Computed values

According to LDA (VWN), L12 MnPt3 [Pm-3m] has a net magnetic moment of 1.04 μB per atom. In the lab, it shows a saturation moment per atom of 1.01 μB (Cu3Au type, 0 K, ordered state).
According to GGA-PBE, VMnP$_2$ [P$\bar{3}$m1, #164] has a net magnetic moment of 0.31 μB per atom.
At the r²SCAN level, a freestanding sheet of NiClI shows a net magnetic moment of 0.67 μB per atom.
At the r²SCAN level, Fe$_7$O$_8$ [R$\bar{3}$m, #166] (uniaxial strain ∥ [0001]: -1.5%) shows a net magnetic moment of 0.30 μB per atom.
At the GGA-PBE level, ZnMnS$_2$ [Cm, #8] (+1.5% (001) biaxial strain, out-of-plane dimension fixed) shows a net magnetic moment of 0.00 μB per atom.
According to GGA-PBE, Ru$_2$SnPb$_3$O$_9$ [P4/mmm, #123] (+1.5% (110) biaxial strain, out-of-plane dimension fixed) has a net magnetic moment of 0.27 μB per atom.
At the GGA-PBE level, CoIr3Ni2Si3 [P3m1] shows a net magnetic moment of 0.31 μB per atom.
At the GGA-PBEsol level, Co$_4$Cr$_5$V [P4/mmm, #123] shows a net magnetic moment of 1.08 μB per atom.
At the GGA-PBEsol level, C15 Fe$_2$Lu (antiferromagnetic order between adjacent (001) planes) shows a net magnetic moment of 0.00 μB per atom. In the lab, Fe2Lu (C15, Fd-3m) shows a saturation moment per atom of 0.99 μB.
According to r²SCAN, Ga$_2$MnO$_4$ [Fd$\bar{3}$m, #227] has a net magnetic moment of 0.00 μB per atom.
At the GGA-PBEsol level, FeSb [Cmcm, #63] (under biaxial strain of -0.5% in the (001) plane) shows a net magnetic moment of 0.00 μB per atom.
At the GGA-PBEsol level, Bi$_4$CrMo [C2, #5] shows a net magnetic moment of 0.00 μB per atom.
According to GGA-PBE, Na$_2$H$_4$NiSe$_2$O$_{10}$ [P$\bar{1}$, #2] (under biaxial strain of -1% in the (100) plane) has a net magnetic moment of 0.11 μB per atom.
At the HSEsol level, Fe$_2$Sr$_3$O$_5$ [Immm, #71] (under biaxial strain of -1% in the (001) plane) (remark: doubtful) shows a net magnetic moment of 0.80 μB per atom.
According to rSCAN, PdCo [Pm$\bar{3}$m, #221] has a net magnetic moment of 1.20 μB per atom. Measurements on PdCo (alloy, Fm-3m) find a saturation moment per atom of 1.165 μB (magnetic induction).
According to r²SCAN, FeMn [P4/nmm, #129] has a net magnetic moment of 1.73 μB per atom.
At the MS2 level, cubic SrRuO3 [Pm-3m] (remark: not the ground state) shows a net magnetic moment of 0.40 μB per atom. As measured, SrRuO3 (orthorhombic perovskite, Pnma) has a saturation moment per atom of 0.32 μB (single crystal, magnetization).
According to GGA-PBE, a freestanding sheet of VMn$_2$SbTe$_5$ (in-plane ε$_{xx}$ = ε$_{yy}$ = +1%) has a net magnetic moment of 1.30 μB per atom.
According to GGA-PBEsol, Cu$_3$Sr$_2$O$_4$Br$_2$ [I4/mmm, #139] (uniaxial strain ∥ [001]: +0.5%) has a net magnetic moment of 0.07 μB per atom.
At the GGA-PBE level, GeTi$_2$VO$_8$ [Cmm2, #35] shows a net magnetic moment of 0.08 μB per atom.
According to r²SCAN, Cr$_2$CuScS$_4$ [P4/mmm, #123] has a net magnetic moment of 0.00 μB per atom.
According to GGA-PBE, RuMnAs [P$\bar{6}$2m, #189] has a net magnetic moment of 1.31 μB per atom. Measurements on RuMnAs (P-62m) find a saturation moment per atom of 1.3 μB (Fe2P type).
According to r²SCAN, Ti3Fe5 [Im-3m] (-3% biaxial strain in the (001) plane) (remark: doubtful) has a net magnetic moment of 0.72 μB per atom.
At the PBE+D3(BJ) level, V2SSe3 [P3m1] (-2% biaxial strain in the (0001) plane) shows a net magnetic moment of 0.27 μB per atom.